{"formula": "GaPd2", "sg": "P6_3/mmc, hexagonal", "xc": "DFT (r2SCAN)", "formation energy [eV/atom]": -0.59, "expt.": "GaPd2 (Pnma): formation enthalpy = -193 kJ/mol, or -0.667 eV per atom (give or take 0.021, by high-temperature direct synthesis calorimetry)"}
{"formula": "VCeSrO4", "sg": "I4mm, tetragonal", "xc": "r2SCAN+U", "mean electron effective mass [m_e]": 0.85}